First-principles data

When Zn$_2$CdTe$_3$ (space group P3m1) is calculated with PET-OMat-S+D3(BJ) (machine-learned potential), the volume is 30.3 Å³/atom. When Al$_4$FeHf$_3$ (space group P4/mmm) is calculated with GGA-PBEsol, the volume is 16.5 Å³/atom. When Ga4NP2Sb (space group P3m1) (+1% uniaxial strain along [1-100]) is calculated with MACE-MPA-0 (machine-learned potential), the volume is 20.4 Å³/atom. We ran r²SCAN on TiO2 (space group Ibam) and found that its volume is 17.7 Å³/atom. Measurements on TiO2 (P42/mnm) find a volume of 10.39 Å³/atom (diffraction). When AlSb (space group F-43m) is calculated with PET-MAD-S 1.6 (machine-learned potential), the volume is 29.6 Å³/atom. As measured, it has a volume of 28.86 Å³/atom (diffraction). When Ga$_2$Cr$_4$VTa (space group I4/mmm) is calculated with GGA-PBEsol (remark: doubtful), the volume is 13.0 Å³/atom. We ran GGA-PBEsol on ordered Cu$_2$FeSi$_{0.5}$Ge$_{0.5}$S$_4$ (space group Pm) and found that its volume is 17.6 Å³/atom. We ran MACE-MPA-0 (machine-learned potential) on MoW$_4$Nb (space group C2/m) (uniaxially strained by +3% along [010]) and found that its volume is 16.5 Å³/atom. We ran r²SCAN on Sn$_4$PbMgSe$_3$S$_3$ (space group P2/m) and found that its volume is 25.6 Å³/atom. When Sc2SiO5 (space group Cmc21) is calculated with r²SCAN+rVV10, the volume is 11.3 Å³/atom. When GaBNP (space group P3m1) (under 8 GPa pressure) is calculated with GGA-PBEsol, the volume is 11.2 Å³/atom. We ran rigid-ion Morse (force field) on rock-salt CaO (space group Fm-3m) (-3% biaxial strain in the (111) plane) and found that its volume is 13.2 Å³/atom. Experimentally, unstrained CaO (Fm-3m) has a volume of 13.97 Å³/atom (293 K, diffraction).